Computed values

Compound	Space group	System	Theory	Remark	Result	measured
RbTlSc2Se4	P-6m2	-	hybrid DFT (HSE06)	-	calculated band gap 1.92 eV	-
Pb6S5Se	C2/m	under uniaxial strain of +1.6% in the [100] direction	DFT (PBEsol)	doubtful: the gap is so narrow that the bands may be crossed or inverted	calculated band gap 0.06 eV	-
TiMnFe2	P4/mmm	-	DFT (PBEsol)	-	volume 11.5 Å³ per atom	-
Ga4Al3P3Sb4	R3m	-	DFT (PBEsol)	-	volume 25.1 Å³ per atom	-
VReSe3Te	Pm	-	vdW-DF2	-	density of states within about 0.2 eV of the Fermi level 0.428 states/eV per atom	-
SrMnSb	P4/nmm	under 4.5 GPa pressure	hybrid DFT (HSE06)	-	transverse speed of sound in a polycrystal 2.508 km/s; elastic Debye temperature 281.4 K	-
GaS2	P-1	-	BEEF-vdW	-	shear modulus (Hill average) 10.46 GPa; Young's modulus (Hill average) 25.98 GPa; Poisson's ratio (Hill average) 0.242	-
Nb4Ru5Pt	C2/m	-	DFT-LDA	-	volume 15.0 Å³ per atom	-
Rb4BeAsP	Cm	-	hybrid DFT (HSE06)	-	volume 37.6 Å³ per atom	-
Zr6FeNi	I4/mmm	-	PBEsol+DMFT	-	largest lasting moment of a d shell in the paramagnet 0.617 μB; largest instantaneous moment of a d shell 1.823 μB; mass enhancement of the quasiparticles 1.252	-
C5H12N2S	P21/c	at 2 GPa	HSE06+D3(BJ)	doubtful	electron effective mass 3.45 electron masses	-
C4H5N3O2	P1	at 8 GPa	EV93	-	hole mass (harmonic mean over directions) 1.534 m_e	-
cobalt metaborate (CoB2O4)	C2/c	up-up-down-down spin configuration	DFT (PBEsol)	-	mean distance to the nearest neighbour 1.543 Å	-
CdGeAl2O5	P3m1	-	RPA@r²SCAN	-	formation energy -2.03 eV per atom	-
orthorhombic lanthanum orthotantalate	-	-	DFT (r2SCAN)	-	volume 13.7 Å³ per atom	volume 13.70 Å³/atom (diffraction)
NaBe2Zn2P3	R3m	R3m ordering, 50% unlike pairs	PBE0-1/3	-	median energy of the optical transitions 6.481 eV	-